First-principles data

Formula & Symmetry & System & Theory & Remark & Result & experiment \\
\hline
SnSSe & P$\bar{3}$m1 & - & PBE+D3(BJ) & - & density 5.290 g/cm3; mean nearest-neighbor separation 2.657 Å; unit-cell parameter a 3.754 Å; unit-cell edge length c 11.81 Å; mean distance d$_{avg}$ of the 6 nearest atoms from the Sn site 2.657 Å & a = 3.716 Å (CdI2 type (C6)) \\
Mg$_{2}$SnGeO$_{6}$ & R3 & - & mBJ & - & electron effective mass 0.41 m0 & - \\
Fe$_{4}$RhCo$_{3}$ & P4/mmm & external pressure of 9 GPa & GGA-PBEsol & - & net magnetic moment μ 2.15 μB/atom & - \\
chalcopyrite CuInSe$_{2}$ & I$\bar{4}$2d & +1% (001) biaxial strain, out-of-plane dimension fixed & GGA-PBEsol & - & mean nearest-neighbor separation 2.469 Å; shortest Cu–neighbor distance in the first coordination shell 2.413 Å; largest Cu–ligand distance in the first coordination shell 2.413 Å & - \\
La3Y3TaNbO14 & P1 & -0.8% biaxial strain in the (001) plane & GGA-PBEsol & doubtful & electron effective mass 1.72 m0 & - \\
Ge$_{7}$Sn$_{5}$ & R3 & - & r²SCAN & - & average DOS within approximately ±0.4 eV of the Fermi level 0.055 states/eV per atom & - \\
cubic PbTiO$_{3}$ & Pm$\bar{3}$m & - & GGA-PBE & without LO-TO splitting & highest optical phonon frequency at Γ 462 1/cm & PbTiO3 (tetragonal perovskite, P4mm): highest zone-centre phonon 626.8 cm⁻¹ (ceramic, 300 K, unpolarised Raman) \\
Mo2Ni3P & P63/mmc & -0.75% biaxial strain in the (10-10) plane & SevenNet-l3i5 (machine-learned potential) & - & average volume per atom 12.0 A^3/atom & - \\
Ta$_{4}$Co$_{7}$Cu & C2/m & -1% isotropic strain within the (100) plane & DFT-LDA & - & average DOS within approximately ±0.4 eV of the Fermi level 1.346 states/eV per atom & - \\
TiN & Fm$\bar{3}$m & constrained to the ZrN lattice & WC & - & average DOS within approximately ±0.2 eV of the Fermi level 0.577 states/eV per atom; Fermi-surface average of v$_{F}$ 5.535 10⁵ m/s; G$_{H}$ 87.07 GPa; Hill-averaged Young's modulus 196.6 GPa; elastic stiffness constant C$_{11}$ 153.0 GPa; elastic stiffness constant C$_{12}$ 55.89 GPa & unstrained TiN (NaCl type, Fm-3m): Young's modulus 390 GPa; unstrained TiN (cubic, Fm-3m): shear modulus 192 GPa \\
Mo6NiSe8 & R-3 & - & GGA-PBE & doubtful: it includes the strain energy of another functional's geometry & ΔH$_{f}$ -0.35 eV/atom & - \\
Ta$_{3}$NbN$_{4}$O$_{4}$ & Cm & -3% isotropic strain within the (100) plane & GGA-PBE & - & average volume per atom 13.4 A^3/atom & - \\
GdNi$_{4}$Sn$_{2}$ & P4$_{2}$/mnm & - & PBE+U & - & ΔH$_{f}$ -0.28 eV/atom & - \\
Mn3Ni2AgP3 & Amm2 & +1.6% biaxial strain in the (001) plane & RPBE & - & net magnetic moment μ 0.78 μB/atom & - \\
K$_{6}$TaNbSe$_{16}$ & C2 & - & GGA-PBE & - & unit-cell parameter a 13.43 Å; cell length b 8.593 Å; unit-cell edge length c 13.43 Å; density 3.862 g/cm3; mean nearest-neighbor separation 2.653 Å; conventional unit-cell parameter β 100.5 degrees & - \\
LiLa$_{4}$AuO$_{8}$ & Cmmm & uniaxial strain ε = +1.5% along [001] & HSE06@PBE & - & theoretical minimum vertical band gap 3.410 eV & - \\
fluorite-type BaCl$_{2}$ & - & uniaxial strain ε = +0.5% along [001] & GGA-PBEsol & - & theoretical band-gap energy 5.48 eV & - \\
Sr2HfZrO6 & Pmm2 & - & GGA-PBEsol & - & theoretical minimum vertical band gap 3.831 eV & - \\
MgCdZn$_{2}$S$_{4}$ & P3m1 & uniaxial strain ε = +1.5% along [0001] & PBE0@PBE & - & theoretical minimum vertical band gap 3.413 eV & - \\
NiFe & Fmmm & +2% uniaxial strain along [100] & EAM (force field) & - & E(ε) − E(0) 1.362 meV atom⁻¹; uniaxial tensile stress (negative in compression) 1.658 GPa & - \\
chalcopyrite LiAlTe$_{2}$ & - & - & CHGNet 0.3.0 (machine-learned potential) & - & average volume per atom 30.0 A^3/atom & - \\
Ga$_{3}$PAsSb & P3m1 & - & GGA-PBEsol & - & elastic stiffness constant C$_{44}$ 34.81 GPa & - \\
B$_{8}$N$_{7}$P & Fmm2 & - & PET-OMat-S (machine-learned potential) & doubtful: it includes the strain energy of another functional's geometry & ΔH$_{f}$ -0.88 eV/atom & - \\
Fe$_{3}$Co$_{2}$Ni$_{2}$ & Cm & +4.5% isotropic strain within the (010) plane & EAM (force field) & - & E(ε) − E(0) 37.21 meV atom⁻¹; mean in-plane stress σ$_{∥}$ (positive = tensile) 10.57 GPa & - \\